First-principles data

Q: What does CHGNet 0.3.0 (machine-learned potential) give for In$_{4}$AsN$_{3}$ [P$\bar{4}$3m] (uniaxial [001] strain of +1.5%)?
A: The V/N is 19.0 Å³ per atom.

Q: What does DFT (PBEsol) give for MnFeCo6 [P4/mmm]?
A: The calculated density is 9.399 g/cm3, the average nearest-neighbour interatomic distance is 2.422 Å, the a-axis length is 3.448 Å, the c lattice constant is 6.900 Å and the ⟨d$_{NN}$⟩ (Co site, 12-fold coordination) is 2.439 Å.

Task: estimate the MACE-MPA-0 (machine-learned potential) result for CaLaAl$_{2}$O$_{6}$ [Fm$\bar{3}$m].
Answer: Voigt–Reuss–Hill shear modulus 74.06 GPa, VRH-averaged elastic modulus E 195.2 GPa, elastic constant C$_{11}$ 272.3 GPa, elastic constant C$_{12}$ 131.7 GPa, elastic constant C$_{44}$ 76.66 GPa and Hill-averaged Poisson ratio 0.318

Task: estimate the revPBE result for K$_{5}$SeCl$_{3}$ [P$\bar{6}$2m].
Answer: m$_{e}$* 0.53 m0

Task: estimate the GFN1-xTB (tight binding) result for InGa$_{2}$As$_{3}$ [P6$_{3}$mc].
Answer: elastic constant C$_{44}$ 18.65 GPa, Hill-averaged Poisson ratio 0.318, Vickers hardness (empirical model) 3.731 GPa, longitudinal wave velocity of the polycrystalline aggregate 4.135 km s⁻¹, aggregate shear-wave velocity V$_{S}$ 2.137 km s⁻¹ and θ$_{D}$^el 245.2 K

Task: estimate the DFT (PBEsol) result for defect chalcopyrite cadmium aluminum selenide (remark: without LO-TO splitting).
Answer: highest optical phonon frequency at Γ 371 cm-1

Q: What does optB88-vdW give for scandium nitride [P6$_{3}$/mmc]?
A: The V/N is 13.5 Å³ per atom.
Measurements on ScN (Fm-3m) find a volume of 10.94 Å³/atom (diffraction).

Task: estimate the DFT (PBE) result for β-silicon nitride (-1.5% equibiaxial strain in (0001)).
Answer: ε(0) 8.2
In the lab, unstrained Si3N4 (β, P63/m) shows a static permittivity of 7.9 (ceramic, 298 K).